First-principles data

SrNbO3 (Pm-3m, No. 221), at 20 GPa | r2SCAN | lattice parameter a 3.922 Å | volumetric mass density 6.289 g/cm^3 | mean NN distance 2.124 Å [experimental value: SrNbO3 (cubic perovskite, Pm-3m) at ambient pressure: a = 4.023 Å]
GaAl6P7 (R3m, No. 160), [1-100] axis strained uniaxially by +2% | MACE-MPA-0+D3(BJ) (machine-learned potential) | volume per atom 20.3 Å³/atom
GeSSe, ultrathin sheet | LDA (remark: doubtful) | E_vac − EF 5.62 eV
Ba2TiPbO6 (Amm2), -4.5% uniaxial strain along [100] | r²SCAN+rVV10 | electron band mass 0.72 mₑ
Fe4Co3Ni (P4/mmm) | PBE | magnetic moment 2.10 μB/atom
ordered GeS0.125Se0.875 (Pm, No. 6), [010] axis strained uniaxially by +1.2% | HSE06@PBE | calculated band-gap energy 1.20 eV
Ga4TeSeS2 (P3m1) | HSE06@PBE | calculated band-gap energy 0.95 eV
PbCaFeNbO6 (F-43m) | r2SCAN | volume per atom 12.5 Å³/atom
Al2PAs (R3m) | PBE+D3 (remark: doubtful: it includes the strain energy of another functional's geometry) | formation energy -0.56 eV per atom
W3MoS3Se5 (Cm) | PBE+D3(BJ) | calculated Eg^dir 1.258 eV
magnesium dicarbide (MgC2) (C2/c, No. 15) | r2SCAN | lowest ω_opt(Γ) (< 0 if imaginary) 94.02 cm-1
hcp nickel (P63/mmc, No. 194), (0001)-layered antiferromagnetic order | PBEsol | volume per atom 10.4 Å³/atom [experimental value: Ni (Fm-3m): volume 10.94 Å³/atom (diffraction)]
Zr2Ta3N5 (R-3m, No. 166) | PET-OMat-S (machine-learned potential) | volume per atom 11.3 Å³/atom
indium monobismuthide (InBi) (Immm, No. 71), [100] axis strained uniaxially by +0.5% | MACE-MPA-0 (machine-learned potential) | strain energy 0.110 meV/atom | σ_uniaxial (tensile > 0) 0.228 GPa
Al5B2As7 (R3m, No. 160) | r2SCAN | volume per atom 20.3 Å³/atom
ordered Ge0.5Si0.5O2 (Cc, No. 9), (001) in-plane biaxial strain of -0.8% | PBEsol | calculated band-gap energy 4.13 eV